DFT results

Crystal	Symmetry	Method	Cell volume per atom [Å3/atom]	measured
tetragonal yttrium orthotantalate (YTaO4)	P-4m2	r²SCAN	11.4	YTaO4 (P2/c): volume = 12.25 Å³/atom (diffraction)